Compound; Space group; Case; experiment; Theory; Remark; Result
orthorhombic Ca5TeSe4; Immm; -; -; DFT-r2SCAN; -; computed minimum direct band gap 2.353 eV
cubic ZrRuIrAl; F-43m; -; -; M11; -; computed minimum direct band gap 4.532 eV
ZrMoRu; I4mm; -; -; DFT-r2SCAN; -; "product of resistivity and electron mean free path in the ab plane 10.01 10⁻¹⁶ Ω m²; ρ × λ parallel to the c axis 19.09 10⁻¹⁶ Ω m²"
hexagonal hafnium ditelluride; P6_3mc; +2% biaxial strain in the (0001) plane; -; LDA (VWN); -; N(E) within ~0.2 eV of E_F 0.267 states/eV per atom
rhombohedral YSc2InN4; R3m; -; -; DFT-PBEsol; -; "Voigt–Reuss–Hill shear modulus 117.6 GPa; Young's modulus (Voigt–Reuss–Hill average) 292.9 GPa; elastic constant C11 371.8 GPa; elastic constant C12 110.7 GPa; elastic constant C13 98.44 GPa"
hexagonal VNb4N5; P-6m2; -; -; DFT-HSE06; -; volume per atom 10.2 Å³ per atom
trigonal scandium oxysulfide; P-3m1; -; -; HSE06+BSE; -; "E_b^exc of the direct-exciton ground state 0.359 eV; lowest optically allowed excitonic transition energy 3.793 eV; refractive index at λ = 589 nm from the Bethe–Salpeter equation 2.529"
rock-salt strontium oxide; Fm-3m; -; volume 14.99 Å³/atom (diffraction); DFT-r2SCAN; -; volume per atom 17.2 Å³ per atom
Ba2PtAgN; P4/mmm; -; -; SOGGA; without LO-TO splitting; maximum zone-center phonon frequency (no LO-TO splitting) 843 cm^-1
monoclinic Cu2Ga2Se3S; C2; at 2 GPa; -; r²SCAN+rVV10; -; volume per atom 20.2 Å³ per atom
orthorhombic CuAu5; Cmmm; -; -; DFT (LDA); -; N(E) within ~0.2 eV of E_F 0.271 states/eV per atom
LiBaOH; P4/nmm; -; -; MACE-MPA-0 (machine-learned potential); -; lowest optical phonon frequency at Γ (imaginary shown as negative) 74.21 cm^-1
tetragonal Y2ScCu; P4mm; -; -; PET-OMat-S (machine-learned potential); -; volume per atom 24.7 Å³ per atom
monoclinic In2AlP2As; Cm; at 1 GPa; -; DFT-HSE06; -; "lattice parameter along the a axis 21.28 Å; b 4.101 Å; c-axis length 7.103 Å; volumetric mass density 4.471 g/cm3; average nearest-neighbor distance ⟨d_NN⟩ 2.454 Å; shortest bond length from In to its first coordination sphere 2.513 Å"
tetragonal LiYS2; I4_1/amd; +1.6% biaxial strain in the (001) plane; -; DFT-r2SCAN; -; "lowest optical phonon frequency at Γ (imaginary shown as negative) 106.4 cm^-1; ε_∞ (isotropic average) 5.408; n_∞ (orientational average) 2.325; birefringence (n_e − n_o) -0.028"
hexagonal HfAgGa; P-6m2; -; -; PET-OMat-S (machine-learned potential); -; B_0 116 GPa
rhombohedral Cd3ZnSeTe3; R3m; -; -; Stillinger-Weber (force field); without LO-TO splitting; maximum zone-center phonon frequency (no LO-TO splitting) 287 cm^-1
CaIn2SnO6; R3; +1.5% biaxial strain in the (10-10) plane; -; MACE-MPA-0 (machine-learned potential); -; "strain energy 3.874 meV per atom; average of the two in-plane principal stresses (tension taken as positive) 3.025 GPa"
fergusonite yttrium niobate; C2/c; -; -; r²SCAN+D3(BJ)-ATM; doubtful: it includes the strain energy of another functional's geometry; enthalpy of formation -3.49 eV atom⁻¹
trigonal HgB2C8P8; P-3m1; -; -; rVV10; -; hole eff. mass (directional harmonic avg.) 2.284 mₑ
monoclinic Ir3RhCu; Cm; -; -; PET-OMat-S (machine-learned potential); -; "Voigt–Reuss–Hill shear modulus 130.6 GPa; Young's modulus (Voigt–Reuss–Hill average) 336.9 GPa; maximum zone-centre vibrational frequency of the computational cell 212.1 cm^-1; Hill-averaged Poisson ratio 0.290; polycrystalline longitudinal sound velocity 4.992 km s⁻¹; aggregate shear-wave velocity V_S 2.716 km s⁻¹"
orthorhombic CdHg3ZnS5; Imm2; at 2 GPa; -; Stillinger-Weber (force field); without LO-TO splitting; maximum zone-center phonon frequency (no LO-TO splitting) 447 cm^-1
monoclinic Hg3TeS2; C2; -; -; DFT-HSE06; -; computed band gap 2.20 eV
ZrTeS4; P2/m; +1.8% shear strain between [100] and [010]; -; r²SCAN+D3(BJ); without LO-TO splitting; maximum zone-center phonon frequency (no LO-TO splitting) 318 cm^-1